| Compound | Space group | Case | Functional | Remark | Result | experiment |
|---|---|---|---|---|---|---|
| wurtzite indium antimonide | - | uniaxial strain ε = +1.6% along [1-100] | PBE+D3 | - | V/N 36.2 Å^3/atom | unstrained InSb (F-43m): volume = 33.85 Å³/atom (diffraction) |
| Gd4Zn5Ge6 | #36 | - | PBE+U | - | V/N 20.7 Å^3/atom | volume = 20.38 Å³/atom (diffraction) |
| InScAl2O6 | #121 | - | DFT-PBE | - | effective mass of electrons 0.54 m_e | - |
| TiPdTe2S2 | #10 | - | DFT-PBEsol | - | density of states within about 0.2 eV of the Fermi energy 0.471 states/eV per atom | - |
| NiRhCo2 | #156 | using the RuRhCo2 cell parameters | revPBE | - | density of states within about 0.2 eV of the Fermi energy 1.087 states/eV per atom; average band velocity magnitude at E_F 2.925 10⁵ m/s; electron spin polarization in an energy window around E_F -49.94 %; maximum atom-resolved spin moment 1.846 μB | - |
| alpha-quartz SiO2 | P3121 | -0.5% biaxial strain in the (0001) plane | DFT-PBE | - | effective mass of electrons 0.50 m_e | SiO2 (amorphous): electron mass = 0.5 m_e (film, tunnelling effective mass, thermally grown thin oxide, Fowler-Nordheim tunnelling) |
| GaAsP2 | - | sheet, uniaxial strain of -0.75% parallel to the shortest primitive vector | DFT-PBE | doubtful | E_vac − E_CBM 5.12 eV | - |
| beta′-ZnAg | #221 | - | DFT-r2SCAN | - | V/N 15.5 Å^3/atom | volume = 15.72 Å³/atom (diffraction) |
| Co2AgCu2 | #166 | - | EAM (force field) | - | K_0 129 GPa | - |
| MgCo2 | #194 | antiferromagnetic order between adjacent (11-20) planes | DFT-PBE | doubtful: it includes the strain energy of another functional's geometry | energy difference ΔE relative to the calculation started from ferromagnetic (FM) order 62.02 meV per Co atom | - |
| Al2InGaO6 | P-3m1 | - | DFT (LDA) | - | a-axis lattice constant 3.139 Å; unit cell dimension c 11.73 Å; ρ_calc 5.549 g/cm3; average nearest-neighbor distance 1.900 Å; shortest Ga–X distance (X in the first shell) 2.045 Å; longest Ga–X distance (X = first-shell neighbor) 2.045 Å | - |
| Ti5Nb2N7 | C2/m | - | DFT-PBE | - | density of states within about 0.4 eV of the Fermi energy 0.428 states/eV per atom | - |
| FeSe (iron(II) selenide) | #67 | uniaxial strain ε = +1.5% along [010] | rev-vdW-DF2 | - | density of states within about 0.4 eV of the Fermi energy 0.648 states/eV per atom; maximum atom-resolved spin moment 1.403 μB; strain energy per atom 1.581 meV atom⁻¹; applied uniaxial stress (σ > 0 for tension) 1.833 GPa | - |
| AlS | P63mc | - | PBE+D3(BJ) | without LO-TO splitting | highest optical phonon frequency at Γ 501 cm-1 | - |
| Pt3NiGe2Si2 | #6 | uniaxial strain ε = +3.6% along [010] | SevenNet-0 (machine-learned potential) | - | V/N 15.4 Å^3/atom | - |
| zinc-blende CdTe | F-43m | -2.4% uniaxial strain along [111] | PET-OMAD-S (machine-learned potential) | - | strain energy per atom 3.111 meV atom⁻¹; applied uniaxial stress (σ > 0 for tension) -1.195 GPa | - |